First-principles data

## orthorhombic Al2 B3 N6 Sc1 [Amm2], in the GaAl₂B₃N₆ lattice
DFT (LDA) results
mean electron effective mass: 0.48 electron masses

## rhombohedral BiTe (bismuth monotelluride) [R-3m]
DFT (PBE) results
remark: doubtful: it includes the strain energy of another functional's geometry
formation energy: -0.06 eV per atom
experiment: BiTe (P-3m1): formation enthalpy -34 kJ/mol (298 K, EMF of concentration cells)

## L10 PtZn
DFT (PBE) results
remark: doubtful
lattice constant c: 3.514 Å
experiment: a = 2.864, c = 3.51 Å (diffraction)

## monoclinic O4 Se1 Te1 Y4 [C2/m]
LAK results
calculated smallest direct gap: 2.121 eV